{"compound": "monoclinic lutetium tantalate", "space_group": "C2/m, #12", "method": "MACE-MPA-0 (machine-learned potential)", "volume [Å³ per atom]": 15.0, "observed": "LuTaO4 (P2/c): volume 11.92 Å³/atom (diffraction)"}
{"compound": "AgInTe2", "space_group": "I-42d", "system": "Pb substituting for In, 1 in 8", "method": "DFT (PBEsol)", "remark": "doubtful", "net spin moment of the cell [μB]": 0.494, "largest spin moment on one atom [μB]": 0.052}
{"compound": "SnSiGe2Se8", "space_group": "C2", "method": "r2SCAN meta-GGA", "volume [Å³ per atom]": 28.9}
{"compound": "cubic AgBr6Fr2Mo", "space_group": "Fm-3m, #225", "system": "cesium on the francium site (Cs(Fr)), site fraction 1/8", "method": "revM11", "computed widest gap near the Fermi level [eV]": 7.683, "computed gap between filled and empty levels [eV]": 7.683, "net spin moment of the cell [μB]": 12, "largest spin moment on one atom [μB]": 2.661}
{"compound": "trigonal scandium(III) sulfide", "space_group": "P-3m1, #164", "system": "sheet, 3-layer-thick film", "method": "HSE06+D3", "ionization potential [eV]": 7.62}
{"compound": "InFe2Co9N3", "space_group": "P-3m1", "method": "MACE-MPA-0 (machine-learned potential)", "formation energy [eV per atom]": 0.04}
{"compound": "monoclinic BaCs2S4Sn2", "space_group": "C2/m, #12", "method": "HSE06 hybrid DFT", "computed smallest direct gap [eV]": 1.541}
{"compound": "trigonal CN2NbTa2(11-20) slab", "space_group": "P3m1, #156", "system": "4.4 Å thick layer", "method": "PET-OMat-S (machine-learned potential)", "surface energy [J/m²]": 2.69}
{"compound": "trigonal tantalum disilicide", "space_group": "P3_112, #151", "system": "ruthenium on the silicon site (Ru(Si)), site fraction 1/18", "method": "HSE06 hybrid DFT", "substitution energy [eV]": 1.69}
{"compound": "V2Al3", "space_group": "P4132", "system": "(001) surface, 6.6 Å film", "method": "HSE06 hybrid DFT", "work function [eV]": 4.23}
{"compound": "monoclinic Ca2CuF8(100) slab", "space_group": "C2/m, #12", "system": "4.4 Å thick layer", "method": "DFT (PBEsol)", "surface energy [J/m²]": 0.57}
{"compound": "tetragonal As2Ba4O(100) slab", "space_group": "I4mm, #107", "system": "5.1 Å thick layer", "method": "HSE06 hybrid DFT", "ionization potential [eV]": 2.38}
{"compound": "monoclinic Se8Ta3W", "space_group": "Cm, #8", "method": "r²SCAN+D3(BJ)", "mean spacing of the layers [Å]": 6.438}
{"compound": "hexagonal AlMg2Pd(11-20) slab", "space_group": "P6_3/mmc, #194", "system": "10.9 Å thick layer", "method": "r2SCAN meta-GGA", "surface energy [J/m²]": 1.23}
{"compound": "Sn2GeSi2C", "space_group": "Cm", "method": "DFT-LDA", "remark": "doubtful: it includes the strain energy of another functional's geometry", "formation energy [eV per atom]": 0.44}
{"compound": "TlCrOsO6", "space_group": "P312", "system": "(11-20) surface, 10.2 Å film", "method": "EV93", "electron affinity [eV]": 5.22}